Simulation summary

Calculations on RbZn4P3 (space group P4/mmm) with r2SCAN meta-GGA yield a formation energy from the elements of -0.41 eV/atom.
With the free ion's multiplets, we obtain for EuTiSbO6 (space group P312) a μ_eff (free f ion, 300 K) of 3.1 μ_B.
Calculations on the cesium rubidium nickel oxide Cs₃RbNi₂O₆ (space group Pm, #6) with r2SCAN+U yield a calculated smallest direct gap of 0.71 eV.
With r2SCAN meta-GGA, we obtain for the cesium vanadium oxide CsV₃O₈ (space group P3̄m1, #164) a formation energy from the elements of -2.48 eV/atom.
With r2SCAN meta-GGA, we obtain for the cesium zirconium oxide Cs₂ZrO₃ (space group Cmcm, #63) an atomic volume of 21.8 Å³/atom.
With HSE06 hybrid DFT, we obtain for Pb2HgF6 (space group P-62c) a calculated E_gap of 3.85 eV.
With r2SCAN meta-GGA, we obtain for trigonal K₂GeF₆ a formation energy from the elements of -3.00 eV/atom. In the lab, it shows a formation enthalpy of -2603 kJ/mol (at 298 K, by solution calorimetry).
Calculations on ilmenite-type LiNbO3 (space group R-3) with HSE06 hybrid DFT yield a calculated smallest direct gap of 5.50 eV. In the lab, LiNbO3 (R3c) shows a smallest direct gap of 4.0 eV (single crystal, 298 K, direct transition).
With r2SCAN meta-GGA, we obtain for the cobalt vanadium oxide CoVO₄ (space group Fmm2, #42) (remark: the magnetic order is undecided) a net magnetic moment μ of 0.03 μB/atom.
Calculations on the cobalt tin fluoride CoSnF₇ (space group Cmcm, #63) with r2SCAN+U yield a net magnetic moment μ of 0.00 μB/atom.
Calculations on NaAlC₂O₆ (space group R3̄, #148) with HSE06 hybrid DFT yield a net magnetic moment μ of 0.00 μB/atom.
Calculations on RhLiSi₂O₆ (space group C2/c, #15) with r2SCAN meta-GGA yield a calculated smallest direct gap of 2.19 eV.
Calculations on the thallium silver telluride TlAg₅Te₃ (space group P2₁/m, #11) with DFT (PBE) yield a density ρ of 7.99 g/cm3, an E_compound − E_competing phases of 42 meV per atom, an energy of cohesion of 2.51 eV/atom and a density of states at the Fermi energy of 0.05 per eV per atom.
Calculations on LiPuO3 (space group P63/mmc) with r2SCAN meta-GGA yield an atomic volume of 11.4 Å³/atom.
With r2SCAN+rVV10, we obtain for Li₂HPO₄·2H₂O (space group P1, #1) an atomic volume of 8.1 Å³/atom.
With r2SCAN meta-GGA, we obtain for Ba₂RuO₆B (space group P4̄2₁m, #113) an atomic volume of 13.1 Å³/atom.
With r2SCAN meta-GGA, we obtain for ZrCo3B2 (space group P6/mmm) (no spin) a density ρ of 7.90 g/cm3, an energy of cohesion of 5.85 eV/atom and a density of states at the Fermi energy of 0.45 per eV per atom.
Calculations on the rubidium potassium yttrium bromide Rb₂KYBr₆ (space group P2₁/c, #14) with r2SCAN+rVV10 yield a density ρ of 3.70 g/cm3, an E_compound − E_competing phases of 7 meV per atom and an energy of cohesion of 3.67 eV/atom.
Calculations on FeOCl (space group Pca2₁, #29) with r2SCAN+rVV10 yield a density ρ of 2.99 g/cm3, an E_compound − E_competing phases of 80 meV per atom and an energy of cohesion of 4.42 eV/atom. When FeOCl (Pmmn) is measured, the density is 3.606 g/cm³ (single crystal, X-ray density).
Calculations on the strontium cobalt oxide SrCo₂O₃ (space group Cmc2₁, #36) with r2SCAN+U yield a density ρ of 4.92 g/cm3.
Calculations on the aluminum niobium oxide AlNbO₄ (space group P4̄2₁m, #113) with r2SCAN meta-GGA yield a formation energy from the elements of -3.04 eV/atom.
With r2SCAN meta-GGA, we obtain for the Pa-Os compound PaOs (space group Pm3̄m, #221) an atomic volume of 20.2 Å³/atom.
With r2SCAN meta-GGA, we obtain for K4Cu3MnF12 (space group P42/mmc) a formation energy from the elements of -2.55 eV/atom.
Calculations on Li2CdGe (space group P4/nmm) with r2SCAN meta-GGA yield a shear modulus of 24 GPa and a Young's modulus of 62 GPa.
With r2SCAN meta-GGA, we obtain for BeCu₂SiS₄ (space group I4̄, #82) an atomic volume of 16.6 Å³/atom.
With the Bethe-Salpeter equation (on r2SCAN's bands), we obtain for LiBO₂ (space group Cc, #9) an E_b^BSE (lowest singlet exciton) of 1.387 eV, an energy of the first bright exciton relative to the lowest singlet exciton of 133 meV, a splitting between the lowest singlet and the first non-dark singlet of 133 meV, a total oscillator strength of the lowest bright exciton of 0.19 per nm³, a polarization-maximized oscillator strength of the lowest bright excitonic transition of 0.6 per nm³ and an exciton singlet–triplet splitting of 221.6 meV.
Calculations on the Li-Ca-Tl compound LiCa₂Tl (space group Fm3̄m, #225) with the RPA on formation and cohesion (on PBEsol's orbitals) yield a formation energy in the random phase approximation of -0.29 eV/atom and a RPA cohesive energy of 1.95 eV/atom.
With r2SCAN+D4, we obtain for C₃H₃O₂Br (space group Cmc2₁, #36) a formation energy from the elements of -0.40 eV/atom.
With r2SCAN+U, we obtain for LiFe2F6 (space group Cmmm) a maximum local magnetic moment of 4.08 μ_B, a saturation magnetization of 0.46 T and a FM stabilisation energy against the most favourable competing order of -41 meV per magnetic atom.
With r2SCAN meta-GGA, we obtain for the palladium tantalum sulfide PdTa₂S₆ (space group C2/m, #12) a density ρ of 6.48 g/cm3, an E_compound − E_competing phases of 47 meV per atom and an energy of cohesion of 5.10 eV/atom.
Calculations on the thorium iron germanide ThFe₂Ge₂ (space group I4/mmm, #139) (nonmagnetic calculation) with r2SCAN meta-GGA yield a compression modulus of 152 GPa.
Calculations on CsFe2O4 (space group P-1) with r2SCAN+U yield a calculated smallest direct gap of 0.91 eV.